[HSE06] rock-salt InP, (110) biaxial strain, ε = +1%: lowest optical phonon at the zone centre (negative if imaginary) = 124.5 cm⁻¹
[PBEsol] TiV3C4 [Pmm2]: calculated band gap = 0.00 eV
[rSCAN] rhombohedral Pb₂SSe₃ [R-3m]: density of states within about 0.4 eV of the Fermi level = 0.580 states/eV per atom
[r²SCAN] chalcopyrite ZnGeP2 [I-42d], -1.5% biaxial strain in the (001) plane, other dimensions held: static dielectric constant = 11.9; vs lab value: unstrained ZnGeP2 (chalcopyrite, I-42d): static permittivity = 11.48
[LDA] Hg3ZnSe4 [Amm2], at 2 GPa: volume = 25.6 Å³ per atom
[PBEsol] MgAs2O6 [P-31m]: formation energy = -1.70 eV per atom
[r²SCAN+SOC] trigonal As₂LaMg₂ [P-3m1]: density of states within about 0.2 eV of the Fermi level = 0.358 states/eV per atom
[MACE-MPA-0+D3(BJ) (machine-learned potential)] rhombohedral Mo₂SSe₂Te [R3m]: bulk modulus = 59 GPa
[HSE12s] CaCo2O6 [P-31m], +2.25% uniaxial strain along [11-20] (remark: doubtful): calculated band gap = 1.79 eV
[PBEsol] tetragonal In₂P₄SnZn [I-42m]: elastic Debye temperature = 318.8 K
[rVV10] stibnite S₃Sb₂, -1% strain applied along the [001] axis: calculated band gap = 1.18 eV; vs lab value: unstrained S3Sb2 (antimonite, Pnma): band gap = 1.7 eV
[PBEsol] trigonal C₃Ta₂Zr₄ [P3m1]: density of states within about 0.2 eV of the Fermi level = 0.956 states/eV per atom
[HSE06] CaAg2Zn2 [I4/mmm]: volume = 20.9 Å³ per atom
[PBEsol+D3(BJ)] Mg2CdZnSe4 [Cm], +1.6% biaxial strain in the (001) plane: calculated smallest direct gap = 1.376 eV
[TPSS] rhombohedral AsCTa₂ [R3m]: formation energy = -0.60 eV per atom
[SCAN] LaLuNiCu [Amm2]: density of states within about 0.2 eV of the Fermi level = 0.726 states/eV per atom, mean Fermi velocity = 3.531 10⁵ m/s
[PBEsol] LaCo4Al [Cmmm]: volume = 14.4 Å³ per atom
[rMGGAC] monoclinic O₂SrV [C2/m]: magnetic moment = 0.00 μB per atom
[r²SCAN] trigonal AlGaIn₄P₆ [P3m1]: hole mass (harmonic mean over directions) = 0.256 m_e
[N12-SX] antiperovskite AlCLa₃: volume = 28.7 Å³ per atom
[r²SCAN] L12 FePt₃, (001) biaxial strain, ε = -1.6% (remark: not the ground state): volume = 14.5 Å³ per atom; vs lab value: unstrained FePt3 (Pm-3m): volume = 14.42 Å³/atom (diffraction)
[PBEsol+U] wurtzite SeZn, +1% uniaxial deformation along [11-20], cell otherwise fixed: energy relative to the unstrained cell = 0.714 meV/atom, uniaxial stress, positive in tension = 1.010 GPa
[PBEsol] FrAlTe2 [P63/mmc]: elastic Debye temperature = 170.2 K
[PBEsol+D3(BJ)] trigonal BaF₆KLa [P3] (remark: doubtful): volume = 15.7 Å³ per atom